Relaxed structures from a DFT study of interstitial Ar in BaTiO3 (P4mm)

They can include metastable forms and reference structures, such as a clean host or a free molecule. Learned potentials proposed many of the starting structures, and made any amorphous part.

A periodic cell (ArBa26O78Ti26, charge +1, atomic moments summing to 0.9 μB), relaxed in r2SCAN with forces of up to 0.14 eV/Å left:
131
Lattice="11.9159 3.972 0 0 11.9159 -4.1134 3.972 0 12.3402" pbc="T T T"
O 5.958 13.88 -4.005
Ti 1.966 9.923 -2.11
Ti 9.909 9.909 -2.118
Ti 5.967 9.963 -2.092
Ti 9.907 13.893 -2.129
O 1.981 7.945 -1.988
O 5.996 7.942 -1.988
O 3.991 9.947 -1.959
O 7.956 9.937 -1.974
O 11.907 9.931 -1.973
O 5.969 11.929 -1.977
O 9.897 11.924 -1.965
O 7.943 13.914 -1.99
O 11.888 13.912 -1.965
O 1.975 11.958 -1.93
O 5.956 5.943 -0.071
Ba 3.946 3.911 -0.037
Ba 7.954 3.925 -0.047
Ba 11.902 7.909 -0.023
Ba 3.96 7.987 -0.025
Ba 7.952 7.967 -0.043
Ba 3.982 11.93 -0.005
Ba 7.917 11.928 -0.002
Ba 11.898 11.925 -0.005
O 1.97 1.951 0.11
O 1.979 5.945 0.062
O 9.923 5.927 0.091
O 5.967 9.919 0.114
O 9.94 9.931 0.099
O 1.963 9.951 0.123
O 9.936 13.89 0.145
Ti 5.943 5.966 1.697
Ti 1.943 1.926 1.946
Ti 1.963 5.927 1.949
Ti 9.912 5.931 1.919
Ti 9.926 9.931 1.93
Ti 5.934 2.006 1.955
O 5.953 3.979 2.027
O 3.986 5.931 2.04
Ti 1.952 9.941 1.951
Ti 5.939 9.986 1.997
Ti 9.918 13.875 2.005
O 3.966 1.985 2.106
O 1.966 3.981 2.093
O 9.926 3.976 2.119
O 7.921 5.933 2.051
O 11.901 5.947 2.1
O 5.955 7.848 2.067
O 1.947 7.927 2.061
O 9.962 7.93 2.063
O 3.952 9.918 2.086
O 7.98 9.914 2.086
O 11.936 9.917 2.094
O 5.956 11.873 2.077
O 9.944 11.901 2.115
O 7.955 13.885 2.121
O 11.906 13.906 2.126
Ba 3.811 7.99 3.997
Ba 8.088 7.99 3.995
Ba 3.803 3.832 4.087
Ba 8.083 3.846 4.108
Ba 11.896 3.981 4.106
Ar 5.943 5.727 4.134
Ba 11.902 7.927 4.089
O 5.959 10.017 4.131
Ba 3.972 11.899 4.092
Ba 7.922 11.902 4.091
Ba 11.898 11.894 4.09
O 5.95 2.04 4.233
O 9.951 9.922 4.24
O 13.923 9.913 4.225
O 9.934 13.876 4.223
O 13.881 13.892 4.225
O 1.944 1.98 4.267
O 9.897 5.954 4.263
O 5.957 7.871 5.319
Ti 5.931 9.756 6.02
Ti 5.935 2.099 6.09
Ti 13.87 5.932 6.12
Ti 9.906 5.959 6.112
Ti 9.899 9.924 6.086
Ti 13.871 9.923 6.082
Ti 9.899 13.881 6.073
Ti 13.863 13.884 6.069
O 3.957 1.974 6.231
O 9.9 3.982 6.243
O 13.882 3.969 6.239
O 11.899 5.963 6.245
O 9.947 7.95 6.24
O 13.924 7.959 6.239
O 4.013 9.873 6.198
O 7.935 9.881 6.204
O 11.948 9.925 6.221
O 5.959 11.931 6.197
O 9.926 11.893 6.225
O 13.898 11.907 6.226
O 11.929 13.878 6.219
O 5.958 3.954 6.265
O 4.058 6.013 6.273
O 7.868 6.017 6.276
Ti 5.944 6.194 6.594
O 5.958 8.066 7.181
Ba 3.952 3.959 8.244
Ba 7.941 3.951 8.243
Ba 11.901 3.959 8.209
Ba 11.921 7.952 8.217
Ba 3.969 11.874 8.184
Ba 7.937 11.89 8.206
Ba 11.889 11.908 8.22
O 5.949 1.98 8.338
O 9.927 5.949 8.327
O 13.891 5.949 8.334
O 5.945 5.867 8.4
Ba 3.799 7.971 8.361
Ba 8.109 7.993 8.371
O 13.89 9.922 8.37
O 9.954 9.954 8.375
O 13.882 13.906 8.357
O 5.956 10.087 8.457
Ti 5.933 1.899 10.184
Ti 9.948 5.938 10.18
Ti 13.896 5.939 10.182
O 3.959 1.975 10.328
O 7.96 1.973 10.328
O 9.936 3.948 10.317
O 13.916 3.944 10.328
O 11.922 5.929 10.317
O 7.937 5.955 10.343
O 13.891 7.927 10.345
O 5.951 3.983 10.371
Ti 5.956 5.925 10.358

A periodic cell (ArBa26O78Ti26, charge +3, atomic moments summing to 0.9 μB), relaxed in r2SCAN:
131
Lattice="11.9159 3.972 0 0 11.9159 -4.1134 3.972 0 12.3402" pbc="T T T"
O 1.897 8.38 -2.562
Ti 9.89 9.924 -2.155
Ti 9.906 13.909 -2.163
Ti 5.932 9.934 -2.138
O 0.017 5.935 -2.031
O 5.918 7.963 -2.004
O 7.932 9.942 -2.018
O 3.892 9.957 -1.956
O 5.947 11.934 -2.004
O 9.959 11.929 -2.018
O 7.981 13.908 -2.014
O 11.985 13.947 -1.965
O 1.985 11.968 -1.933
Ti 1.988 10.187 -1.615
O 2.028 7.606 -1.473
Ba 3.978 3.972 -0.014
Ba 7.924 3.984 -0.032
Ba 11.751 4.125 -0.031
Ba 7.928 7.945 -0.038
Ba 11.877 7.941 -0.023
Ba 7.94 11.927 -0.04
O 1.978 1.954 0.125
O 5.986 2.017 0.126
O 5.955 5.947 0.114
O 9.892 5.983 0.12
Ba 4.061 7.931 0.101
O 5.942 9.945 0.076
O 9.919 9.929 0.102
Ba 11.819 11.905 0.071
Ba 4.031 12.003 0.05
O 9.935 13.917 0.115
O 1.971 5.862 0.157
O 1.97 9.996 0.165
Ti 5.964 9.946 1.926
Ti 5.957 2.014 1.984
Ti 1.96 2.075 1.962
Ti 5.948 5.948 1.966
Ti 1.955 5.97 1.961
Ti 9.89 5.982 1.973
Ti 9.901 9.923 1.951
Ti 9.909 13.918 1.956
O 3.983 2.004 2.104
O 1.973 3.962 2.132
O 5.97 3.979 2.12
O 9.944 3.972 2.099
O 3.974 5.951 2.114
O 7.945 5.953 2.114
O 11.905 5.971 2.103
O 5.963 7.942 2.083
O 1.971 7.959 2.094
O 9.913 7.952 2.108
O 3.951 9.943 2.094
O 7.938 9.939 2.075
O 11.899 9.93 2.109
O 5.96 11.935 2.079
O 9.923 11.926 2.097
O 11.919 13.916 2.12
Ti 1.969 9.952 2.163
O 5.949 9.922 4.023
Ba 7.964 11.94 4.042
Ba 3.963 3.982 4.088
Ba 7.941 3.978 4.086
Ba 3.939 7.895 4.065
Ba 7.951 7.918 4.054
Ba 11.886 7.957 4.088
Ba 11.884 11.908 4.096
Ba 3.942 11.961 4.059
O 1.97 1.998 4.236
O 5.974 2.013 4.22
Ba 11.836 4.049 4.165
O 5.954 5.968 4.226
O 9.908 5.976 4.221
O 9.905 9.939 4.219
O 13.876 9.928 4.214
O 9.931 13.916 4.213
O 13.893 13.913 4.162
Ti 5.937 9.89 5.785
Ti 13.851 9.907 6.045
Ti 9.92 13.921 6.044
Ti 5.96 2 6.071
Ti 5.941 5.931 6.06
Ti 9.91 5.972 6.068
Ti 13.876 5.975 6.064
O 3.998 9.948 6.139
Ti 9.888 9.946 6.05
O 5.952 11.902 6.131
Ti 13.876 13.918 6.075
O 3.971 2.008 6.208
O 7.946 2.004 6.214
O 5.955 3.992 6.211
O 9.919 3.991 6.217
O 13.884 3.989 6.244
O 3.959 5.963 6.2
O 7.931 5.974 6.217
O 11.894 5.981 6.215
O 5.947 8.005 6.189
O 9.906 7.963 6.217
O 13.88 7.96 6.214
O 11.894 9.94 6.212
O 7.897 9.952 6.164
O 9.93 11.934 6.214
O 13.883 11.943 6.185
O 11.935 13.919 6.196
Ba 3.831 7.85 8.115
Ba 3.932 3.951 8.162
Ba 7.952 3.957 8.174
Ba 11.883 4.008 8.208
Ba 8.028 7.866 8.155
Ba 11.887 7.965 8.192
Ar 5.943 10.135 8.199
Ba 11.899 11.922 8.195
Ba 8.087 12.069 8.21
O 5.956 1.989 8.314
O 5.948 5.931 8.333
O 9.914 5.97 8.342
O 13.875 5.98 8.324
O 13.877 9.931 8.338
O 13.936 13.912 8.316
O 9.868 9.945 8.357
Ti 5.944 1.887 10.148
Ti 5.916 5.706 10.153
Ti 9.907 5.955 10.195
Ti 13.861 5.986 10.153
O 3.957 1.987 10.31
O 7.951 1.988 10.317
O 5.952 3.896 10.339
O 9.923 3.984 10.326
O 13.886 3.974 10.309
O 7.925 5.935 10.319
O 11.901 5.975 10.323
O 13.89 7.954 10.323

A periodic cell (ArBa12O36Ti12, charge +2), relaxed in r2SCAN with forces of up to 0.20 eV/Å left:
61
Lattice="-3.972 -7.944 -4.1134 3.972 -7.944 4.1134 -7.944 3.972 4.1134" pbc="T T T"
Ti -6.013 -6.01 -2.177
O -3.893 -6.056 -2.053
O -1.93 -11.946 -1.982
O -3.842 -9.963 -2.012
Ti -1.988 -10.081 -1.634
O -1.984 -8.012 -1.363
Ba -0.096 -4.126 -0.06
Ba -7.775 -3.963 -0.101
Ba -3.962 -4.038 -0.042
O -5.91 -2.018 0.02
O -1.977 -13.947 0.081
O -5.918 -10.017 0.125
Ba -4.106 -7.999 0.065
O -5.987 -6.002 0.088
O -1.978 -5.937 0.074
O -1.919 -2.061 0.071
O -1.95 -10.097 0.15
O -9.895 -3.931 1.327
Ti -6.031 -6.041 1.949
Ti -2.051 -6.013 1.903
Ti -1.981 -2.064 1.928
Ti -6.005 -10.078 2.046
O -1.938 -8.021 2.032
Ti -5.978 -2.051 1.966
Ti -9.973 -2.039 1.954
O -3.902 -2.039 2.05
O -9.888 -0.087 2.039
O -5.922 -0.029 2.003
O -3.963 1.918 2.029
O -1.916 -12.003 2.092
O -3.885 -9.991 2.086
Ti -1.992 -9.953 2.119
O 0.075 -9.994 2.091
O -5.983 -7.926 2.073
O -3.944 -6.003 2.056
O 0.075 -6 2.055
O -7.985 -5.942 2.102
O -5.914 -3.971 2.07
O -1.926 -4.015 2.079
O -7.887 -2.065 2.053
O -1.945 -0.061 2.075
O -5.931 -9.893 4.044
Ba -4.02 -8.014 4.037
Ba 3.826 -7.94 4.022
O -1.968 -6.027 4.009
Ba -3.978 -4.001 4.026
Ba -7.894 -8.049 4.131
Ba 0.05 -8.023 4.051
Ba -0.031 -4.042 4.102
Ba -3.829 -0.199 4.061
Ar -5.911 1.83 4.103
O -5.94 -6.001 4.187
Ba -7.811 -3.999 4.17
O -5.921 -1.98 4.168
Ti -2.02 -6.063 5.776
Ti -5.964 -6.019 6.033
Ti -5.985 -2.025 6.049
O -3.897 -6.029 6.13
O -1.959 -4.08 6.186
O -5.916 -4.02 6.165
O -3.94 -2.047 6.175

A periodic cell (ArBa12O36Ti12, charge +3, net moment 1 μB), relaxed in HSE06 with forces of up to 0.20 eV/Å left:
61
Lattice="-3.972 -7.944 -4.1134 3.972 -7.944 4.1134 -7.944 3.972 4.1134" pbc="T T T"
Ti -6.093 -5.894 -2.178
O -3.852 -9.832 -1.968
O -5.924 -7.869 -2.014
O -1.958 -7.829 -1.967
O -3.916 -5.879 -2.02
Ti -2.035 -9.595 -1.645
O -1.954 -12.19 -1.535
Ar -9.919 -5.722 -0.068
Ba -0.162 -15.703 -0.002
Ba -4.062 -11.836 0.027
Ba -4.1 -7.822 0.03
Ba -4.001 -3.923 -0.045
Ba -7.834 -3.778 -0.042
Ba 0.047 -11.86 0.081
O -5.952 -9.87 0.131
O -1.971 -9.811 0.119
O -6.038 -5.878 0.12
O -1.97 -5.898 0.06
O -1.896 -1.931 0.085
O -2.006 -13.893 0.162
Ti -6.083 -9.983 1.934
Ti -6.094 -5.966 1.929
Ti -2.074 -5.92 1.885
Ti -6.014 -1.975 1.943
Ti -2.01 -1.967 1.883
Ti -10.039 -1.886 1.939
O -3.986 -13.816 2.046
O -5.951 -11.838 2.013
O -3.933 -5.889 2.025
O 0.113 -5.926 1.999
O -1.915 -3.905 2.047
O -5.947 -3.839 2.044
O -7.847 -1.9 2.043
O -3.878 -1.93 2.028
O -5.905 0.123 2.019
O -1.971 -11.815 2.089
O -7.938 -9.874 2.065
O 0.095 -9.876 2.08
O -3.902 -9.846 2.101
Ti -2.063 -9.839 2.121
O -1.95 -7.884 2.063
O -5.997 -7.813 2.088
O -7.997 -5.853 2.133
Ba -3.854 -0.063 3.946
Ba -4.05 -7.902 4.006
Ba 0.015 -7.927 4.037
O -1.963 -5.919 3.999
Ba -3.984 -3.942 3.952
Ba -8.066 -0.035 3.985
O -1.959 -9.842 4.129
Ba -7.921 -3.879 4.104
O -5.908 -1.95 4.14
O -5.971 -9.9 4.226
O -5.962 -5.894 4.194
O -5.933 0.477 5.65
Ti -2.062 -5.992 5.746
Ti -5.999 -5.949 6.003
Ti -6.007 -2.17 5.95
O -3.888 -5.914 6.088
O -5.922 -7.893 6.172
O -5.9 -3.965 6.176

A periodic cell (ArBa12O36Ti12, charge +1, net moment 1 μB), relaxed in HSE06 with forces of up to 0.13 eV/Å left:
61
Lattice="-3.972 -7.944 -4.1134 3.972 -7.944 4.1134 -7.944 3.972 4.1134" pbc="T T T"
Ti -6.04 -6.006 -2.227
O -3.877 -6.087 -2.086
O -3.799 -9.918 -1.961
Ti -2 -9.669 -1.658
O -1.984 -7.867 -1.063
Ba -0.147 -4.157 -0.122
Ba -3.983 -4.059 -0.091
Ba -7.768 -3.988 -0.134
O -5.903 -2.042 0.022
O -1.972 -13.98 0.069
O -1.943 -10.068 0.144
Ba -4.169 -7.952 0.097
O -5.999 -5.998 0.138
O -1.908 -2.098 0.098
O -5.91 -10.022 0.172
O -2.003 -5.85 0.18
O -9.896 -4.09 1.186
Ti -10.013 -2.159 1.843
Ti -2.072 -5.959 1.936
Ti -6.014 -2.077 1.911
Ti -2.014 -2.07 1.905
Ti -6.028 -10.149 2.018
Ti -6.073 -6.053 1.975
O -7.87 -2.067 2.027
O -3.861 -2.048 2.049
O -9.892 -0.097 2.03
O -5.889 -0.032 1.957
O -3.941 1.909 2.022
O -1.917 -12.063 2.064
O -3.873 -9.99 2.101
O 0.062 -10.015 2.089
Ti -2.012 -9.889 2.051
O -9.857 -8.04 2.123
O -1.947 -8.031 2.055
O -5.998 -7.898 2.094
O -3.934 -5.982 2.102
O 0.09 -6.009 2.063
O -7.966 -5.9 2.144
O -1.902 -3.988 2.133
O -5.899 -3.941 2.07
O -1.941 -0.078 2.078
Ba -4.051 -8.026 4.042
Ba 0.058 -8.031 4.016
Ba 3.806 -7.985 3.995
O -1.942 -6.017 4.035
Ba -4.016 -4.009 4.035
Ba 0.022 -3.995 4.047
Ba -3.791 -0.244 4.04
O -5.94 -9.894 4.089
Ba -7.937 -8.02 4.092
Ar -5.892 1.679 4.128
O -5.952 -6.014 4.18
Ba -7.748 -3.949 4.211
O -5.904 -1.963 4.168
Ti -2.017 -6.103 5.77
Ti -6.001 -6.044 6.01
Ti -5.997 -1.882 6.043
O -3.848 -6.055 6.11
O -5.908 -4.133 6.173
O -1.937 -4.076 6.201
O -3.906 -2.084 6.183

A periodic cell (ArBa12O36Ti12), relaxed in HSE06 with forces of up to 0.16 eV/Å left:
61
Lattice="-3.972 -7.944 -4.1134 3.972 -7.944 4.1134 -7.944 3.972 4.1134" pbc="T T T"
Ti -6.041 -6.025 -2.232
O -3.837 -6.133 -2.1
O -3.781 -9.859 -1.957
Ti -1.99 -9.457 -1.715
O -1.991 -7.831 -0.906
Ba -7.751 -3.996 -0.17
Ba -0.17 -4.169 -0.143
Ba -3.982 -4.056 -0.108
O -1.906 -10.07 0.148
O -5.905 -10.02 0.146
Ba -4.194 -7.959 0.127
O -5.993 -5.989 0.138
O -1.916 -2.091 0.13
O -5.911 -2.038 0.062
O -2.031 -5.785 0.208
O -9.901 -4.101 1.032
Ti -2.065 -5.969 1.946
Ti -9.975 -2.413 1.888
Ti -5.996 -2.063 1.903
Ti -2.019 -2.073 1.943
Ti -1.985 -9.881 1.97
Ti -6.073 -6.019 1.98
O -7.931 -2.105 2.03
O -5.925 -0.046 1.956
O -3.948 1.894 2.023
O -1.893 -12.086 2.056
Ti -6.018 -10.173 2.07
O -3.856 -9.997 2.079
O 0.04 -9.989 2.106
O -1.961 -8.011 2.063
O -6.02 -7.866 2.101
O -3.938 -5.972 2.124
O 0.056 -6.01 2.063
O -7.975 -5.843 2.134
O -5.897 -3.941 2.077
O -3.886 -2.041 2.06
O -1.958 -0.068 2.095
O -1.898 -3.965 2.157
O -5.92 -9.91 4
Ba 0.05 -8.039 4.02
Ba 3.787 -8.013 3.983
O -1.937 -6.012 4.046
Ba -4.001 -4.005 4.038
Ba 0.06 -3.959 4.011
Ba -7.931 -8.046 4.091
Ba -4.06 -8.045 4.052
Ba -3.781 -0.265 4.075
Ar -5.9 1.603 4.147
O 1.993 -6.056 4.191
O -5.96 -5.992 4.167
Ba -7.727 -3.954 4.232
O -5.915 -1.971 4.151
Ti -2.014 -6.08 5.775
Ti -5.995 -6.068 5.997
Ti -6.002 -1.926 6.031
O -5.924 -7.92 6.143
O -3.851 -6.034 6.108
O -5.915 -4.091 6.18
O -1.924 -4.102 6.176
O -3.898 -2.108 6.164
O -5.862 -0.173 6.242

A periodic cell (ArBa12O36Ti12, charge +4, net moment 2 μB), relaxed in HSE06 with forces of up to 0.15 eV/Å left:
61
Lattice="-3.972 -7.944 -4.1134 3.972 -7.944 4.1134 -7.944 3.972 4.1134" pbc="T T T"
Ti -6.136 -5.968 -2.195
Ti -2.088 -9.987 -1.963
O -3.916 -9.899 -1.964
O -5.981 -7.908 -2.02
O -3.883 -5.988 -2.04
O -7.95 -5.92 -2.03
O -2.003 -3.989 -2.035
Ti -1.833 -5.972 -1.724
O -2.027 -7.807 -1.649
O -1.906 -10.006 0.025
O -5.985 -9.863 0.025
Ba -4.032 -7.924 0.033
Ba -7.999 -7.818 -0.001
Ba -7.335 -3.948 0.031
Ba -3.937 -3.941 0.048
Ba 0.002 -3.849 0.03
O -2.053 -13.876 0.104
O -9.944 -5.752 0.128
O -1.929 -5.829 0.107
Ar -9.923 -3.82 0.052
O -5.9 -6.025 0.155
O -2.065 -2.061 0.241
O -5.864 -1.924 0.232
Ti -6.147 -9.888 1.831
Ti -1.804 -9.929 1.842
O -2.007 -8.099 2.032
O -9.937 -7.852 2.038
O 1.913 -7.929 1.998
Ti -6.014 -5.953 2.004
O -1.872 -11.958 2.075
O -3.884 -10.021 2.06
O 0.046 -9.959 2.053
O -5.898 -8.075 2.133
O -7.858 -5.968 2.109
O -3.867 -6.015 2.108
Ti -2.066 -5.86 2.079
O 0.018 -5.946 2.086
O -5.881 -4.075 2.143
O -7.918 -1.977 2.139
Ti -2.124 -1.954 2.073
Ti -5.928 -1.808 2.052
O -2.009 -3.998 2.185
O -3.975 -1.952 2.202
O -5.951 0.027 2.152
Ba -7.947 -8.057 4.042
Ba -0.072 -7.958 4.034
Ba 3.373 -8.023 4.037
Ba -0.017 -3.982 4.048
O -5.908 -10.006 4.066
Ba -3.958 -8.025 4.079
O -1.989 -6.069 4.126
Ba -7.877 -3.998 4.078
Ba -4.06 -3.966 4.071
O -5.935 -6.06 4.185
O -5.996 -1.937 4.199
O -1.98 -4.022 5.848
Ti -2.066 -5.857 5.944
Ti -5.956 -6.088 5.952
Ti -6.093 -2.034 5.991
O -3.982 -5.958 6.164
O -3.986 -2.007 6.159

A periodic cell (ArBa12O36Ti12, charge +3, net moment 1 μB), relaxed in DD-RSH-CAM with forces of up to 0.22 eV/Å left:
61
Lattice="-3.972 -7.944 -4.1134 3.972 -7.944 4.1134 -7.944 3.972 4.1134" pbc="T T T"
Ti -6.098 -5.894 -2.171
Ti -2.098 -5.857 -2.173
O -3.838 -9.816 -1.954
O -5.928 -7.865 -2.013
O -1.962 -7.823 -1.959
O -3.913 -5.876 -2.02
Ti -2.042 -9.576 -1.624
O -1.96 -12.203 -1.548
Ar -9.925 -5.728 -0.065
Ba -0.159 -15.71 0.003
Ba -4.063 -11.839 0.028
Ba -4.115 -7.81 0.038
Ba -4.002 -3.924 -0.049
Ba -7.83 -3.766 -0.049
Ba 0.044 -11.862 0.082
O -5.954 -9.871 0.142
O -1.973 -9.813 0.121
O -6.049 -5.875 0.134
O -1.967 -5.896 0.064
O -1.887 -1.931 0.095
O -2.003 -13.893 0.175
O -9.887 -7.45 1.564
Ti -6.092 -9.989 1.935
Ti -6.114 -5.961 1.938
Ti -2.076 -5.925 1.888
Ti -6.015 -1.97 1.928
Ti -2.012 -1.974 1.881
O -3.987 -13.818 2.039
O -5.95 -11.836 2.006
O -3.922 -5.889 2.022
O 0.126 -5.946 1.998
O -1.907 -3.9 2.047
O -5.943 -3.828 2.039
O -7.837 -1.895 2.039
O -3.87 -1.93 2.025
O -5.9 0.124 2.003
O -1.976 -11.815 2.086
O -7.938 -9.89 2.068
O 0.102 -9.877 2.074
O -3.899 -9.845 2.099
Ti -2.068 -9.84 2.113
O -1.953 -7.887 2.056
O -6.009 -7.801 2.086
O -8.002 -5.831 2.139
Ba -3.982 -3.945 3.939
Ba -3.859 -0.067 3.945
Ba -4.057 -7.907 4
Ba 0.015 -7.936 4.034
O -1.96 -5.918 3.993
Ba -8.057 -0.038 3.989
O -1.958 -9.844 4.124
Ba -7.922 -3.873 4.094
O -5.976 -9.901 4.233
O -5.965 -5.896 4.197
O -5.904 -1.951 4.154
Ti -2.061 -5.998 5.736
Ti -6.003 -2.183 5.947
Ti -6.002 -5.952 6
O -3.879 -5.923 6.071
O -5.921 -7.895 6.171
O -5.898 -3.976 6.168

A periodic cell (ArBa12O36Ti12, charge +1, net moment 1 μB), relaxed in DD-RSH-CAM with forces of up to 0.21 eV/Å left:
61
Lattice="-3.972 -7.944 -4.1134 3.972 -7.944 4.1134 -7.944 3.972 4.1134" pbc="T T T"
Ti -6.042 -6.011 -2.247
O -3.866 -6.086 -2.106
O -3.778 -9.906 -1.949
Ti -1.994 -9.634 -1.635
O -1.987 -7.859 -1.062
Ba -0.156 -4.17 -0.13
Ba -3.982 -4.068 -0.096
Ba -7.766 -3.995 -0.139
O -5.905 -2.049 0.021
Ba -4.173 -7.935 0.1
O -1.903 -2.105 0.111
O -1.94 -10.054 0.151
O -5.91 -10.011 0.187
O -6.002 -5.995 0.152
O -2.003 -5.846 0.214
O -9.891 -4.08 1.185
Ti -10.008 -2.15 1.808
Ti -6.013 -2.076 1.898
Ti -2.019 -2.073 1.908
O -5.888 -0.033 1.948
Ti -6.029 -10.162 2.02
Ti -2.012 -9.879 2.045
Ti -6.08 -6.047 1.976
Ti -2.073 -5.947 1.955
O -7.865 -2.061 2.01
O -9.894 -0.111 2.017
O -3.939 1.903 2.01
O -1.919 -12.085 2.061
O -3.863 -9.99 2.101
O 0.065 -10.024 2.085
O -9.855 -8.063 2.125
O -1.948 -8.036 2.065
O -6.006 -7.878 2.093
O -3.938 -5.978 2.11
O 0.096 -6.011 2.067
O -1.901 -3.981 2.146
O -5.901 -3.927 2.073
O -3.857 -2.046 2.05
O -1.943 -0.078 2.077
O -7.978 -5.89 2.157
Ba -4.048 -8.019 4.034
Ba 0.059 -8.04 4.012
Ba 3.807 -7.999 3.993
O -1.937 -6.017 4.04
Ba -4.015 -4.011 4.039
Ba 0.031 -3.985 4.047
Ba -3.794 -0.246 4.038
O -5.944 -9.887 4.073
Ba -7.951 -8.016 4.086
Ar -5.897 1.672 4.138
O -5.963 -6.015 4.176
O 2.003 -6.05 4.176
Ba -7.752 -3.93 4.215
O -5.907 -1.972 4.183
Ti -2.017 -6.109 5.771
Ti -6.01 -6.047 5.995
Ti -5.995 -1.883 6.048
O -3.843 -6.065 6.103
O -5.913 -4.164 6.172
O -1.935 -4.074 6.195
O -3.901 -2.093 6.183

A periodic cell (ArBa12O36Ti12), relaxed in DD-RSH-CAM with forces of up to 0.12 eV/Å left:
61
Lattice="-3.972 -7.944 -4.1134 3.972 -7.944 4.1134 -7.944 3.972 4.1134" pbc="T T T"
Ti -6.034 -6.036 -2.24
O -3.824 -6.139 -2.129
O -5.928 -8.012 -2.01
O -3.766 -9.845 -1.943
Ti -1.979 -9.433 -1.707
O -1.99 -7.811 -0.934
Ba -0.193 -4.183 -0.158
Ba -7.739 -4.01 -0.183
Ba -3.974 -4.065 -0.123
Ba -4.184 -7.935 0.137
O -5.907 -2.047 0.065
O -5.9 -10.009 0.168
O -1.905 -10.045 0.154
O -5.987 -5.985 0.161
O -1.915 -2.087 0.155
O -2.039 -5.784 0.256
O -9.901 -4.13 0.999
Ti -9.968 -2.446 1.807
Ti -5.999 -2.067 1.897
O -5.932 -0.049 1.944
O -1.892 -12.103 2.048
Ti -1.984 -9.873 1.972
Ti -6.068 -6.013 1.995
Ti -2.066 -5.962 1.976
O -7.94 -2.104 2.011
Ti -2.021 -2.07 1.951
O -3.944 1.886 2.022
Ti -6.014 -10.186 2.052
O -3.85 -10.003 2.079
O 0.036 -9.977 2.1
O -1.968 -8.012 2.077
O -6.021 -7.849 2.107
O -3.946 -5.967 2.148
O 0.058 -6.01 2.07
O -7.981 -5.833 2.141
O -5.903 -3.932 2.074
O -3.886 -2.033 2.069
O -1.901 -3.951 2.177
O -5.915 -9.917 3.999
Ba -4.068 -8.05 4.046
Ba 0.048 -8.042 4.022
Ba 3.782 -8.026 3.968
Ba -4.012 -4 4.036
Ba 0.075 -3.955 4.005
Ba -7.936 -8.05 4.081
O -1.933 -6.009 4.058
Ba -3.776 -0.257 4.093
O 1.992 -6.075 4.198
O -5.973 -5.979 4.165
Ba -7.741 -3.938 4.231
O -5.924 -1.971 4.159
Ar -5.915 1.566 4.154
Ti -2.009 -6.085 5.781
Ti -6.006 -6.057 5.982
Ti -6.004 -1.942 6.032
O -5.924 -7.886 6.139
O -3.845 -6.026 6.094
O -5.921 -4.086 6.178
O -1.918 -4.103 6.168
O -3.885 -2.122 6.163
O -5.856 -0.204 6.255

A periodic cell (ArBa12O36Ti12, charge +4), relaxed in DD-RSH-CAM with forces of up to 0.24 eV/Å left:
61
Lattice="-3.972 -7.944 -4.1134 3.972 -7.944 4.1134 -7.944 3.972 4.1134" pbc="T T T"
Ti -6.184 -6.057 -2.269
O -3.469 -6.503 -2.059
O -1.986 -11.881 -2.036
Ti -2.076 -10.105 -1.969
O -3.941 -9.958 -1.953
O -2.463 -7.485 -1.656
Ti -1.734 -5.703 -1.663
Ba -7.261 -3.949 -0.152
Ba -0.037 -12.025 -0.031
O -1.912 -9.898 -0.028
Ba -8.01 -7.843 -0.007
O -6.008 -9.886 0.059
Ba -4.133 -7.947 0.138
O -1.847 -5.701 0.128
Ba -3.945 -3.927 0.059
Ba 0.055 -3.805 0.059
O -5.942 -6.069 0.22
O -9.947 -5.747 0.233
Ar -9.837 -3.724 0.15
O -5.86 -1.897 0.214
O -2.07 -2.085 0.265
Ti -1.942 -9.746 1.812
Ti -6.177 -9.905 1.853
Ti 1.844 -6.029 1.909
O -3.703 -10.033 2.031
O 0.04 -9.968 2.032
O -1.914 -7.957 1.98
O 1.897 -7.981 1.979
Ti -6.077 -5.917 2.024
Ti -5.89 -1.823 2.03
O -1.67 -12.264 2.06
O 1.964 -11.887 2.055
O -3.867 -5.987 2.101
O -7.944 -5.916 2.127
O 0.041 -5.931 2.112
Ti -2.056 -5.825 2.105
O -5.933 -4.053 2.113
O -7.921 -2.003 2.108
Ti -2.077 -1.961 2.082
O -5.964 0.019 2.15
O -2.007 -0.034 2.102
O -5.979 -8.084 2.168
O -2.003 -3.99 2.228
O -3.995 -1.974 2.2
O -5.825 -9.978 3.98
Ba 3.456 -8.12 4.011
Ba -3.953 -7.993 4.018
Ba -0.07 -7.976 4.03
O -2 -6.049 4.117
Ba -4.067 -3.954 4.055
Ba -0.032 -3.952 4.126
Ba -7.918 -3.941 4.055
O -5.98 -6.024 4.153
O 1.955 -6.046 4.153
O -6.009 -1.951 4.225
Ti -6.064 -5.989 5.914
Ti -2.123 -5.866 5.934
O -2.037 -4.038 5.93
O -3.978 -5.976 6.142
O -0.021 -5.949 6.154
O -3.997 -2.034 6.176
